With r²SCAN, we obtain for Lu4Zr3O12 [P-1] a calculated lowest direct bandgap of 4.64 eV.

Calculations on RbCoBr₃ [No. 194] with r2SCAN+rVV10 yield a formation energy per atom of -1.18 eV per atom.

In experiments on Sc2Si2O7 (C2/m), the density is 3.39 g/cm³. With HSE06, we obtain for thortveitite (Sc2Si2O7) [C2/m] a calculated lowest direct bandgap of 6.57 eV, a density of 3.39 g/cm3 and a formation energy ΔEcp relative to the most competing phases of -26 meV atom⁻¹.

With r²SCAN, we obtain for KYHgSn [No. 216] a volume of 29.1 Å3/atom.

With r²SCAN, we obtain for Fe5CoB2 [I4/mcm] a formation energy per atom of -0.10 eV per atom.

With r²SCAN, we obtain for CsCuF₅ [No. 123] a calculated lowest direct bandgap of 0.79 eV.

With r²SCAN, we obtain for RbAl₂F₇ [No. 123] a magnetization M of 0.00 μ_B/atom.

Calculations on TmScPt₄Sn₂ [No. 123] with PBE (remark: 4f moments left out) yield a magnetization M of 0.00 μ_B/atom.

Calculations on LuAgF₄ [No. 125] with HSE06 yield a calculated lowest direct bandgap of 4.68 eV.

Experiment gives KFeF3 (Pm-3m) an ordered moment of 4.42 μB (for Fe). Calculations on KFeF₃ [No. 221] with r²SCAN yield a maximum atomic magnetic moment μ_max of 3.38 μ_B, a saturation magnetization of 0.00 T and an energy by which FM order is favored over the best competing order of -80 meV per magnetic atom.

With HSEsol, we obtain for PdPt3S4 [P42/m] a volume of 16.6 Å3/atom.

Calculations on SrV2O6 [C2/c] with r²SCAN yield a calculated lowest direct bandgap of 3.65 eV.